Calculated properties

At the GGA-PBEsol level, NaCrSe2 in R-3m (under +1.5% shear between [0001] and [1-100]) shows a net spin moment of 0.75 μB per atom. Experiment gives unstrained NaCrSe2 (R-3m) a saturation moment per atom of 0.75 μB (single crystal, in a saturating field, 2 K, SQUID magnetometry). According to HSEsol, InGaAlP3 in P3m1 (in the unit cell of InGaAlAs3) has a calculated band gap E_g of 1.38 eV. At the GGA-PBE level, WSnS4 in P-6m2 (remark: doubtful: it includes the strain energy of another functional's geometry) shows a heat of formation of -0.30 eV/atom. At the PET-MAD-S 1.6 (machine-learned potential) level, TaBGe2 in R3m (remark: without LO-TO splitting) shows a maximum zone-center phonon frequency (no LO-TO splitting) of 500 cm⁻¹.